{"formula": "ZnCd2S2Se", "sg": "#44", "case": "-3.6% strain applied along the [010] axis", "xc": "GLLB-SC", "theoretical electronic band gap [eV]": 2.2}
{"formula": "Pt3InAgO8", "sg": "#160", "xc": "mBJ", "theoretical electronic band gap [eV]": 1.4}
{"formula": "Co2IrTa", "sg": "#123", "case": "+2.25% [110]/[001] shear strain", "xc": "DFT (LDA)", "theoretical electronic band gap [eV]": 0.0}
{"formula": "SnPtS2Se2", "sg": "Pm", "xc": "optB86b-vdW", "theoretical electronic band gap [eV]": 0.4}
{"formula": "Nb4Li2O11", "sg": "#12", "xc": "PBE0", "theoretical electronic band gap [eV]": 5.0}
{"formula": "TaSi", "sg": "#62", "xc": "DFT (PBEsol)", "theoretical electronic band gap [eV]": 0.0}
{"formula": "tetragonal lead(II) oxide", "case": "-1.5% biaxial (001) strain at constant perpendicular cell length", "xc": "PBE+D3(BJ)", "theoretical electronic band gap [eV]": 1.1, "measured": "unstrained PbO (α-PbO litharge, tetragonal, P4/nmm): band gap 1.92 eV"}
{"formula": "BaSrTi2O6", "sg": "Cm", "xc": "GW (G₀W₀@PBE)", "theoretical electronic band gap [eV]": 3.6, "measured": "BaSrTi2O6 (alloy, Pm-3m): band gap 3.46 eV (film, optical absorption edge)"}
{"formula": "W2MoS3Se3", "case": "sheet", "xc": "HSE06@PBE", "theoretical electronic band gap [eV]": 2.2}
{"formula": "MgHg2S2Se", "sg": "P3m1", "xc": "HSE06@PBE", "theoretical electronic band gap [eV]": 1.0}
{"formula": "Co2IrRu", "sg": "#12", "xc": "DFT (PBEsol)", "theoretical electronic band gap [eV]": 0.0}
{"formula": "CSi5", "sg": "#187", "case": "-0.5% equibiaxial strain in (0001)", "xc": "revTPSS", "theoretical electronic band gap [eV]": 0.0}